Computed values

Crystal, Space group, System, Method, Result, measured
Bi4Au2YLu, P4mm, -, PBEsol, density 12.44 g/cm3; mean nearest-neighbour distance 3.080 angstrom; lattice parameter a 4.622 angstrom; c lattice constant 9.335 angstrom; average Lu-site bond length (12 nearest neighbors) 3.265 angstrom, -
rock-salt zirconium nitride, Fm-3m, -, MACE-MPA-0 (machine-learned potential), cell volume per atom 12 Å³/atom, volume 11.99 Å³/atom (diffraction)
Fe4TiZr, P-3m1, -, PBE, cell volume per atom 14 Å³/atom, -
BiAlO3, R-3, +2.4% (0001) biaxial strain, r²SCAN+D4, lowest q = 0 optical phonon frequency ν_opt (minus sign if imaginary) 110.0 cm^-1, -
In2S2Se, Cc, -1.5% (001) biaxial strain, PET-MAD-S 1.6 (machine-learned potential), cell volume per atom 23 Å³/atom, -
MnTe (manganese telluride), R-3m, -, PBE, density 6.282 g/cm3; mean nearest-neighbour distance 2.890 angstrom; lattice parameter a 4.078 angstrom; c lattice constant 10.05 angstrom; average Te-site bond length (6 nearest neighbors) 2.890 angstrom, "MnTe (hexagonal, P63/mmc): density 6 g/cm³ (298 K)"
Ba3SrO4, Pm-3m, -, HSE06, computed E_g (direct) 3.513 eV, -
InAg3, I4/mmm, at 6 GPa, PBEsol, density of states within about 0.2 eV of the Fermi energy 0.280 states/eV per atom; mean Fermi velocity ⟨v_F⟩ 12.84 10⁵ m/s, -
γ-tin nitride, -, at 6 GPa, PBE, CBM effective mass 0.11 m_e, -
PbSe (lead selenide), -, "free-standing 2D crystal, isotropic in-plane strain of +1.2%", HSEsol, ionization potential (IP) 5.1 eV, -
Heusler Ru2TiSn, Fm-3m, -, r2SCAN, VRH Poisson's ratio 0.276; polycrystalline longitudinal elastic wave velocity v_l 6.234 km/s; polycrystalline transverse sound velocity 3.467 km/s; Debye temperature (elastic) 463.1 K, -
PdFe3Li3O8, R-3m, +0.8% (0001) biaxial strain, AM05+U, maximum atom-resolved spin moment 4.274 μ_B, -